Simulation summary

compound; space group; system; method; result; experimental value
LiY2Os; Fm-3m; (331) surface; r2SCAN+rVV10; specific surface energy 1.26 J/m²; -
CrB-type ZrAl; -; -; DFT (r2SCAN); E_form -0.52 eV/atom; formation enthalpy = -0.5493 eV/atom (Knudsen effusion)